## Fe3PtNi8 [Pmmm], -3% biaxial strain in the (100) plane
EAM (force field) results
atomic volume: 11 Å³ per atom

## InGaPAs [Pmn21], +2% biaxial strain in the (001) plane
PBE results
atomic volume: 26 Å³ per atom

## delta-molybdenum mononitride [P6₃mc]
MACE-MPA-0 (machine-learned potential) results
atomic volume: 10 Å³ per atom
experimental value: volume = 10.01 Å³/atom (diffraction)

## ordered Mg₀.₂₅Zn₀.₇₅O [P3m1], +0.5% biaxial strain parallel to (0001)
rigid-ion Morse (force field) results
atomic volume: 12 Å³ per atom

## In₂NAs [Pmn2₁], +1.2% biaxial strain parallel to (001)
MACE-MPA-0 (machine-learned potential) results
atomic volume: 22 Å³ per atom

## Ca₂H₃PO₆ [P-62m], uniaxially strained by +2.4% along [0001]
MACE-MPA-0 (machine-learned potential) results
atomic volume: 11 Å³ per atom

## NaCd [Pmmn], uniaxially strained by -1.2% along [100]
MACE-MPA-0 (machine-learned potential) results
remark: doubtful: it relaxed to a cell whose proportions differ from the given one's by over 8%
atomic volume: 26 Å³ per atom

## Mg4Sn3SiN8 [P3m1]
PBE results
atomic volume: 14 Å³ per atom

## Pb2PTaO6 [Amm2]
PBEsol results
atomic volume: 14 Å³ per atom

## GeTiO3 [I4/m], at 0.5 GPa
PBE results
atomic volume: 14 Å³ per atom

## RuW₂NbO₈ [Cmmm]
r2SCAN results
atomic volume: 11 Å³ per atom

## ordered Hf₀.₅Zr₀.₅O₂ [I4₁/a]
r2SCAN results
atomic volume: 11 Å³ per atom